DFT results

r²SCAN run on PaOs2Si2 (I4/mmm, No. 139) finished: mass per unit volume = 13.35 g/cm3, signed distance to the hull of all other phases (positive above) = -38 meV per atom, atomisation energy per atom = 7.15 eV/atom, density of states at the Fermi level = 0.54 per eV per atom
r²SCAN run on Ti19N20 (Pmmm, No. 47) finished: average volume per atom = 9.6 Å3/atom
r2SCAN+U run on ahrensite (Fe2SiO4) finished: shear modulus = 68 GPa, Young's modulus = 183 GPa; vs experiment: shear modulus = 73.6 GPa (ultrasonic interferometry); Fe2SiO4 (Pnma): Young's modulus = 141 GPa (296 K, from the bulk modulus and Poisson's ratio measured by Chung)
r2SCAN+U run on ScRhMo2O8 (Immm), (010) surface, on: cation finished: CO adsorption energy at a metal or metalloid cation site = -1.86 eV, H2O adsorption energy at a metal or metalloid cation site = -1.11 eV, ΔΔE_ads(CO − H2O) at a metal/metalloid ion site = -0.75 eV
r²SCAN run on FeRhAl2 (I4/mmm, No. 139) finished: incompressibility = 169 GPa
r²SCAN run on LiAlTa2Nb2O12 (C2/m, No. 12) finished: magnetization M = 0.00 μ_B/atom
r²SCAN run on CePt8 (I4/mmm, No. 139) finished: formation energy per atom = -0.44 eV/atom
HSE run on BaEr2Se4 (Pnma, No. 62) (remark: 4f levels left out) finished: calculated smallest direct gap = 2.10 eV, calculated band gap with SOC = 1.99 eV